[r²SCAN] La2CuNiSb2 [P-6m2]: crystal density = 7.296 g/cm^3, average nearest-neighbor distance = 2.788 angstrom, lattice parameter a = 4.394 angstrom, c-axis length = 8.762 angstrom, average Cu-site bond length (3 nearest neighbors) = 2.537 angstrom
[r²SCAN] Pd3Co [P4/mmm, tetragonal], (001) plane strained biaxially by +2%, remaining dimensions unchanged: net magnetization = 0.8 μ_B/atom; vs experiment: unstrained Pd3Co (alloy, Fm-3m): saturation moment per atom 0.85 μB (magnetic induction)
[GGA-PBEsol] B3N2P [I-4m2, tetragonal]: volume per atom = 8 Å³ per atom
[HSE] GaZnCuSe3 [Cm, monoclinic]: calculated energy band gap = 1.2 eV
[SCAN+rVV10] NiAuFe [I4mm, tetragonal]: net magnetization = 1.3 μ_B/atom
[GGA-PBEsol] Al3GaP3As [Pmm2, orthorhombic]: aggregate shear-wave velocity VS = 3.800 km/s, Debye temperature (elastic) = 456.4 K
[evGW0@PBEsol] GaHgBr4 [P-1, triclinic]: calculated energy band gap = 4.4 eV
[HSE] TeO3 [R-3c], -4.5% biaxial strain in the (11-20) plane, other dimensions held: calculated energy band gap = 3.6 eV; vs experiment: unstrained TeO3 (R-3c): band gap 3.1 eV (reanalysis of a published diffuse reflectance spectrum)